{"compound": "Ta4Nb2N3", "space_group": "Cm", "method": "r2SCAN", "N(E) within ~0.2 eV of EF [states/eV per atom]": 0.343}
{"compound": "GeHf2O6", "space_group": "C2", "method": "PBE", "average of the 4 shortest interatomic distances from the Hf site [Å]": 1.953}
{"compound": "lutetium tantalate", "space_group": "I-4m2", "method": "PBEsol", "lowest ω_opt(Γ) (< 0 if imaginary) [cm-1]": 39.86, "mean high-frequency relative permittivity": 4.558, "directionally averaged long-wavelength refractive index": 2.135, "double refraction (ne − no)": -0.104, "experiment": "LuTaO4 (M'-type fergusonite, P2/a, P2/c): electronic permittivity 4.18 (ceramic, 300 K, infrared reflectivity fit)"}
{"compound": "eta2-AlCu", "system": "+3% uniaxial strain along [001]", "method": "MACE-MPA-0 (machine-learned potential)", "energy difference ΔE with respect to the unstrained lattice [meV/atom]": 5.190, "uniaxial stress (tension positive) [GPa]": 3.833}
{"compound": "KBe2BO3F2", "space_group": "R32", "system": "at 5 GPa", "method": "GW (G0W0 from PBE)", "calculated minimum direct energy gap [eV]": 10.48, "experiment": "KBe2BO3F2 (R32) at ambient pressure: optical gap 8.45 eV (UV absorption edge)"}
{"compound": "CuInW2O8", "space_group": "C2/c", "system": "+0.5% biaxial strain in the (001) plane", "method": "PBEsol", "V/N [Å³ per atom]": 11.6, "experiment": "unstrained CuInW2O8 (C2/c): volume 11.68 Å³/atom (diffraction)"}
{"compound": "ReSeTe", "space_group": "P-3m1", "method": "LDA", "remark": "doubtful: it includes the strain energy of another functional's geometry", "heat of formation [eV atom⁻¹]": 0.05}
{"compound": "iron", "space_group": "Im-3m", "method": "LDA", "magnetic moment [μB/atom]": 1.93, "experiment": "saturation moment per atom 2.2 μB (bcc)"}
{"compound": "Sc3YGa2N6", "space_group": "Cm", "method": "MACE-MPA-0 (machine-learned potential)", "remark": "without LO-TO splitting", "highest phonon wavenumber at q = 0 (without LO–TO splitting) [cm-1]": 611}
{"compound": "B2AsSb", "space_group": "P-4m2", "method": "HSE06", "calculated minimum direct energy gap [eV]": 1.591}
{"compound": "spinel sodium tungstate", "system": "at 20 GPa", "method": "HSE06@PBE", "calculated minimum direct energy gap [eV]": 7.077}
{"compound": "Hg3Zn", "space_group": "I4/mmm", "method": "r2SCAN", "calculated band gap Eg [eV]": 0.00}